Calculated properties

| Compound | Symmetry | System | Functional | Result | experiment |
|---|---|---|---|---|---|
| Na2Pt3Al9 | Cmcm | - | DFT (r2SCAN) | unscreened plasma frequency ω_p from the r²SCAN functional 3.70 eV; ρ(300 K) for 8 nm × 8 nm wire from r2SCAN 38.0 uOhm cm; phonon-limited electrical resistivity at 77 K from the Ziman formula 3.95 uOhm cm; τ_Drude (300 K, r2SCAN) 12.1 fs; phonon-limited (1/ρ)(dρ/dT) at room temperature from r2SCAN 0.383 % per K; resistivity ratio of the least conductive to the most conductive direction at the r2SCAN level 2.91 | - |
| WNb4Ta4 | No. 139 | - | Eliashberg theory (on r2SCAN's linear response, with PBEsol's spin-orbit correction) | Sommerfeld coefficient γ (r2SCAN, SOC-corrected where applicable) 44.54 mJ/(mol K²); anisotropic Eliashberg T_c (r2SCAN, with any spin-orbit correction) 7.7 K; dimensionless e-ph coupling constant 0.91; isotropic Eliashberg T_c 7.6 K; spread of the SC gap Δ(k) over the FS (r2SCAN, incl. any SOC correction) 28 %; defect-free London length λ_L calculated with r2SCAN, including the spin-orbit correction if any 44 nm | - |
| Sc4PtGa3 | Im-3m | (211) surface | DFT (r2SCAN) | surface formation energy 1.27 J/m² | - |
| shirokshinite (K0.5Na0.5MgSi2O5F) | - | - | DFT-PBEsol | atomic volume 12.2 Å³/atom | volume 12.02 Å³/atom (diffraction) |
| Al3Fe7 | No. 12 | - | Meep, on r2SCAN | wire-grid extinction ratio (ER) at λ = 248 nm 23.5 dB; wire-grid transmittance T at λ = 248 nm 44 % | - |
| YCu4P2 | C2/c | no spin | DFT (r2SCAN) | atomic volume 14.3 Å³/atom | - |
| hexagonal dysprosium indate | - | temperature: 300, mass of: In, mass: 36.0 | Boltzmann equation in r2SCAN, with In's mass set to 36 | orientation-averaged phonon thermal conductivity at room temperature from the Boltzmann transport equation using r²SCAN and a modified mass for one element 11.94 W m-1 K-1; lattice thermal conductivity along the most conductive direction at room temperature (BTE, r2SCAN, atomic mass of one element changed) 12.04 W m-1 K-1; lowest directional κ_L at room temperature (r2SCAN, phonon BTE, mass of one element altered) 11.74 W m-1 K-1; κ_lat anisotropy ratio (max/min) at room temperature from the r2SCAN phonon BTE with mass substitution on a single element 1.03; r2SCAN BTE isotope-pure κ_ph at room temperature, averaged over directions, with one element assigned a different mass 12.04 W m-1 K-1; mean relative phonon linewidth at room temperature (BTE, r2SCAN, one element's mass changed) 1.82 % | - |
| Al2Zn3 | No. 166 | - | DFT (r2SCAN) | mass density 5.50 g/cm³; energy above the convex hull of competing phases 28 meV/atom; atomisation energy per atom 2.29 eV per atom; DOS at the Fermi level 0.26 per eV per atom | - |